Within HISS, orthorhombic Sr2IrPtN2 [Pmmm] is found to have a volume of 18.5 Å³/atom.

Sr2ZnGe3 [Cm] was studied in HSE03, where its density of states within about 0.2 eV of the Fermi level equals 0.161 states/eV per atom.

Within LDA, orthorhombic AuBiOTe [Cmme] is found to have a density of states within about 0.2 eV of the Fermi level of 0.033 states/eV per atom.

Within r2SCAN, rhombohedral LiFeF6 [R-3] is found to have a volume of 11.2 Å³/atom.

Within LDA, BaHOBr [P63mc] is found to have an energy of formation of -2.27 eV/atom.

Within r2SCAN, trigonal KIrS2 [P-3m1] is found to have a lattice constant a of 3.684 Å, a lattice constant c of 6.922 Å, a density of 6.031 g/cm³ and a mean distance to the nearest neighbour of 2.597 Å.

Within HSE06, Ba3Zn [P4/mmm] is found to have a calculated band gap of 0.00 eV.

Within HSE06, monoclinic Mg2Ta2O7 [C2/m] is found to have a calculated band gap of 5.52 eV.

2H-CrS2 [P6_3/mmc] was studied in rVV10+U (remark: doubtful: a missing or small moment may come from starting with too little spin, or none), where its calculated band gap equals 0.42 eV.

Within PBEsol, LaRhP [I41md] is found to have a lowest optical phonon at the zone centre (negative if imaginary) of 84.86 cm⁻¹.

Within r2SCAN, monoclinic AlSi3C3N [Pm] is found to have a volume of 10.4 Å³/atom.

Within r2SCAN+SOC, orthorhombic TaSi2 [Cmcm] (in the unit cell of ZrSi2) is found to have a density of states within about 0.2 eV of the Fermi level of 0.407 states/eV per atom.

MAX-phase V2CGe was studied in MS-PBEl, where its density of states within about 0.2 eV of the Fermi level equals 0.590 states/eV per atom.

Within PBEsol, orthorhombic Mn2Co3Ga [Cmmm] is found to have a lowest optical phonon at the zone centre (negative if imaginary) of 120.3 cm⁻¹.

trigonal AlAgSeS [P3m1] was studied in AM05, where its energy of formation equals -0.56 eV/atom.

Within PBEsol+SOC, rhombohedral YPt2Al [R-3m] is found to have a calculated band gap of 0.00 eV.

LuCoH6 [R-3m] was studied in PBEsol, where its bulk modulus equals 95 GPa.

Within GFN1-xTB (tight binding), Sn2GeSi [Pmm2] (+1.5% biaxial strain in the (001) plane) is found to have an energy relative to the unstrained cell of 2.808 meV/atom and a mean in-plane stress, positive in tension of 1.089 GPa.

PtRh3 [Cmmm] was studied in r2SCAN, where its volume equals 14.1 Å³/atom.

hexagonal Zn4InGaO7 [P6_3/mmc] (-2.4% equibiaxial strain in (11-20)) was studied in PBE0, where its calculated smallest direct gap equals 3.530 eV.

Within LDA, rhombohedral SnGeSeTe [R3m] (remark: doubtful: the gap is so narrow that the bands may be inverted) is found to have a mean electron mass of 0.09 m_e.

θ-Al2O3 [C2/m] (+1% biaxial strain in the (001) plane) was studied in PBEsol (remark: without LO-TO splitting), where its top optical phonon equals 812 cm-1. Experimentally, unstrained Al2O3 (corundum, R-3c) has a highest zone-centre phonon of 751 cm⁻¹ (ceramic, Raman backscattering).

Within r2SCAN+SOC, monoclinic ScAlGe [P2_1/m] is found to have a volume of 17.9 Å³/atom.

hexagonal Zr4Al3 [P6/mmm] was studied in WC, where its density of states within about 0.2 eV of the Fermi level equals 0.586 states/eV per atom.

orthorhombic Ca2FeO3 [Immm] (in the unit cell of Sr2FeO3) was studied in PET-OMat-S (machine-learned potential) (remark: without LO-TO splitting), where its top optical phonon equals 551 cm-1.

Within PBEsol, AlInSe2 [P4/mmm] is found to have a volume of 22.3 Å³/atom.

Within PBEsol, L12 Pt3Cd (remark: doubtful) is found to have a mean Fermi velocity of 3.999 10⁵ m/s.

Within r2SCAN, HfFe4Au [F-43m] is found to have a lowest optical phonon at the zone centre (negative if imaginary) of 112.2 cm⁻¹.

Within PBEsol, monoclinic Nb4CN3 [P2/m] is found to have a density of states within about 0.2 eV of the Fermi level of 0.324 states/eV per atom, a shear modulus (Hill average) of 201.1 GPa, a Young's modulus (Hill average) of 502.5 GPa, a Poisson's ratio (Hill average) of 0.250, a longitudinal speed of sound in a polycrystal of 8.481 km/s and a transverse speed of sound in a polycrystal of 4.899 km/s.

Within r2SCAN, tetragonal PoGa2S4 [I4/m] is found to have a density of 4.544 g/cm³, a mean distance to the nearest neighbour of 2.366 Å, a lattice constant a of 7.524 Å, a lattice constant c of 6.153 Å and a mean distance from Ga to its 4 nearest neighbours of 2.298 Å.

cubic NbCr3C4 [Pm-3m] was studied in RPA@PBEsol (remark: doubtful: it includes the strain energy of another functional's geometry), where its energy of formation equals 0.02 eV/atom.

beta-Mg2V2O7 (-3% equibiaxial strain in (010)) was studied in HSE06, where its calculated band gap equals 4.28 eV.